First-principles data

Formula, Symmetry, Functional, Atomic volume [Å3/atom], expt.
TlAlPAs, "Cc, #9", r2SCAN meta-GGA, 24.9, -
palmierite-type Ba3P2O8, -, r2SCAN meta-GGA, 14.7, "volume = 14.63 Å³/atom (300 K, diffraction)"